## InGa4AlSb6 [Cm, no. 8], (010)-oriented surface, t_film = 13.1 Å
r²SCAN results
surface energy per unit area: 0.45 J m⁻²

## wurtz-stannite AgCd2GaS4, Ge_S center (site 1 of 3), 1 out of 16
HSE results
remark: doubtful
calculated largest energy gap near the Fermi level: 1.183 eV
measured: undoped AgCd2GaS4 (Pmn21): band gap 2.15 eV (300 K)

## CaRuFeP2 [I-4m2, no. 119], As_P center, 1 out of 10
r2SCAN+rVV10 results
substitution energy: 0.80 eV

## Mg3Au2Zn2 [Cmmm]
HSE03 results
remark: doubtful
N(E) within ~0.4 eV of EF: 0.239 states/eV per atom

## La6ZnIn5 [Cmmm], (100) surface, 8.2 Å film
SOGGA results
work function φ: 3.34 eV

## Ba2Pt6GaGe [R-3m, no. 166], neutral Pt_i center, 30 atoms per supercell
r2SCAN+SOC results
N(E) within ~0.4 eV of EF: 0.394 states/eV per atom

## VSn2 [P6422], (0001) surface, 12.1 Å film
r²SCAN results
remark: doubtful
work function φ: 4.21 eV

## PtSSe [Cm, no. 8], 2D sheet, 1L
rVV10 results
calculated energy band gap: 1.32 eV